Computed values

| Crystal | Space group | Case | Theory | Remark | Result | observed |
|---|---|---|---|---|---|---|
| Hf₄CN₃ | C2/c | - | r2SCAN meta-GGA | - | volume 11.7 Å³ per atom | - |
| BiSb3S2Se2Te2 | Pm | -1.2% uniaxial strain along [100] | HSE06+D3 | - | volume 28.8 Å³ per atom | - |
| WGeO₄ | Pnna | under biaxial strain of -2% in the (001) plane | r2SCAN meta-GGA | - | volume 12.8 Å³ per atom | - |
| TiCrP | P6̄2m | under biaxial strain of +1.6% in the (0001) plane | DFT (PBEsol) | - | computed band gap 0.00 eV | - |
| CAtN | R3m | - | r2SCAN+D3(BJ) | - | formation energy 0.42 eV per atom | - |
| In₃Ag₂Co₂Sb₃ | P3m1 | -1.2% strain applied along the [11̄00] axis | MS-PBEl | - | computed band gap 0.00 eV | - |
| TiWRu₃Co₂Ni | I2₁2₁2₁ | - | DFT (PBEsol) | - | computed band gap 0.00 eV | - |
| PdNi₂ | P3̄m1 | - | EAM (force field) | - | elastic constant C44 47.15 GPa; Poisson's ratio (Hill average) 0.336; longitudinal speed of sound in a polycrystal 4.662 km/s; transverse speed of sound in a polycrystal 2.320 km/s; elastic Debye temperature 334.1 K | - |
| TaNb₂Co₂Al₇ | Cm | - | PET-OMat-S (machine-learned potential) | - | volume 15.2 Å³ per atom | - |
| CuIn5 | P4/mmm | -1.5% biaxial strain in the (100) plane | r2SCAN+D3(BJ)-ATM | - | volume 22.5 Å³ per atom | - |
| WCoNiCu | Pmmm | - | SevenNet-0 (machine-learned potential) | doubtful: it relaxed to a cell whose proportions differ from the given one's by over 8%; without LO-TO splitting | highest zone-center phonon 231 cm⁻¹ | - |
| Cs₂InBiI₆ | R3̄ | - | MACE-MPA-0 (machine-learned potential) | - | bulk modulus 11 GPa | - |
| Ga₃B₂P₂Sb₃ | I4̄m2 | - | SevenNet-l3i5 (machine-learned potential) | doubtful: it relaxed to a cell whose proportions differ from the given one's by over 8% | elastic constant C44 34.83 GPa; Poisson's ratio (Hill average) 0.276; Vickers hardness (empirical estimate) 3.968 GPa; longitudinal speed of sound in a polycrystal 4.004 km/s; transverse speed of sound in a polycrystal 2.229 km/s; elastic Debye temperature 269.3 K | - |
| As₄Te₂S | R3̄m | - | PET-OMat-S+D3(BJ) (machine-learned potential) | doubtful: it relaxed to a cell whose proportions differ from the given one's by over 8%; without LO-TO splitting | highest zone-center phonon 242 cm⁻¹ | - |
| Ta4ReWMnFe | Pmm2 | - | HSE06 hybrid DFT | doubtful | volume 15.7 Å³ per atom | - |
| Ti₂MnPt₂CuIn₂ | P4̄m2 | - | DFT (PBEsol) | - | density 11.17 g/cm³; mean distance to the nearest neighbour 2.695 Å; lattice constant a 4.407 Å; lattice constant c 6.383 Å; mean distance from the In site to its 8 nearest neighbours 2.721 Å | - |
| Zr₂VCo₂Cu | P2₁/m | - | DFT (PBEsol) | - | density of states within about 0.4 eV of the Fermi level 1.094 states/eV per atom; energy relative to the C2/m order -11.42 meV/atom | - |
| Li2CuPS4 | Pc | on the lattice of Li2CuSbS4 | DFT (PBEsol) | - | hole mass (harmonic mean over directions) 1.798 m_e | - |
| CaAgSb | Pnma | ε_biax = +1.5% in the (001) plane, all other strains zero | ωB97X | - | computed smallest direct gap 4.761 eV; median energy of the optical transitions 7.403 eV | - |
| UBi₂O₆ | P3̄m1 | under biaxial strain of +1% in the (0001) plane | DSH | - | computed band gap 3.34 eV | - |
| Mo₂AlN | P6₃/mmc | lattice fixed to that of Mo₂CrN | DFT (PBEsol) | - | density of states within about 0.2 eV of the Fermi level 0.893 states/eV per atom | - |
| SnGe4Se5 | C2/m | +0.5% uniaxial strain along [100] | r2SCAN meta-GGA | - | lattice constant a 13.46 Å; lattice constant b 4.021 Å; lattice constant c 9.895 Å; density 5.737 g/cm³; mean distance to the nearest neighbour 2.762 Å; shortest distance from Se to its first shell of neighbours 2.709 Å | - |
| ScNiSb | F4̄3m | lattice fixed to that of LuNiSb | AM05+U | - | shear modulus (Hill average) 58.17 GPa; Young's modulus (Hill average) 140.7 GPa; elastic constant C11 162.2 GPa; elastic constant C12 39.94 GPa; elastic constant C44 56.29 GPa; largest spin moment on one atom 0.000 μB | - |
| AgScSiSe₄ | I4̄ | - | r2SCAN meta-GGA | - | elastic constant C13 24.51 GPa; elastic constant C33 38.37 GPa; elastic constant C44 13.11 GPa; Poisson's ratio (Hill average) 0.333; longitudinal speed of sound in a polycrystal 3.239 km/s; transverse speed of sound in a polycrystal 1.620 km/s | - |
| CrSnS2 | R-3m | spins 120° spiral | HSE06 hybrid DFT | - | computed band gap 0.00 eV | - |
| C₄H₆N₂S₂Pb | Pmmn | - | r2SCAN+D3(BJ) | - | hole mass (harmonic mean over directions) 1.223 m_e | - |
| RbY₂TlSe₄ | P6̄m2 | under biaxial strain of +1% in the (112̄0) plane | r2SCANh | - | computed band gap 2.66 eV | - |
| Hf4C2AsSe | P-6m2 | -2.25% biaxial strain in the (0001) plane | SevenNet-0 (machine-learned potential) | - | volume 15.5 Å³ per atom | - |
| ZrO₂ | Pca2₁ | strained +3% in shear between [010] and [100] | mBEEF | - | hole mass (harmonic mean over directions) 2.133 m_e | - |
| MoPSb | Cmc2₁ | under biaxial strain of -1.6% in the (100) plane | r2SCAN meta-GGA | - | longest distance from Sb to its first shell of neighbours 2.771 Å; strain normal to the (100) plane 1.181 % | - |
| V₃Ru₂ | P4/mmm | - | EV93 | - | density of states within about 0.2 eV of the Fermi level 1.104 states/eV per atom | - |
| C15Bi2O15W3 | P-1 | at 0.5 GPa | r2SCAN+rVV10 | doubtful: two programs disagree under rVV10 | lattice constant c 16.67 Å | C15Bi2O15W3 (P-1): a = 6.927, b = 10.853, c = 17.25 Å (X-ray diffraction, on the paper's own axes) |